La3CuZrS7 [P63], +2.4% biaxial strain in the (10-10) plane; DFT-r2SCAN; calculated direct band gap: 2.128 eV
Pb5HgSe6 [C2/m], -0.75% biaxial strain in the (001) plane; DFT-HSE06; calculated direct band gap: 1.217 eV; strain-induced change in total energy: 0.713 meV atom⁻¹; mean in-plane normal stress in the tension-positive convention: -0.516 GPa
Ta2SnO6 (tantalum tin oxide) [#12]; DFT-HSE06; calculated direct band gap: 3.664 eV
silica [#62]; DFT-PBEsol; calculated direct band gap: 5.802 eV; vs experiment: SiO2 (P42/mnm): optical gap = 8.75 eV (single crystal, 290 K, optical absorption threshold)
B2 Ga1 La1 O6 [#148]; DFT-HSE06; calculated direct band gap: 7.115 eV
cadmium titanate [#62], ε_[001] = +0.8%, uniaxial; evGW0@r²SCAN; calculated direct band gap: 3.867 eV; median optical transition energy E_med: 7.119 eV; vs experiment: unstrained CdTiO3 (Pnma): band gap = 2.8 eV (powder, diffuse reflectance)
C12H12CrO6 [R3], at 1.5 GPa; optB86b-vdW; calculated direct band gap: 3.356 eV
CsPbIBr2 [Cmc21]; DFT (LDA); calculated direct band gap: 2.622 eV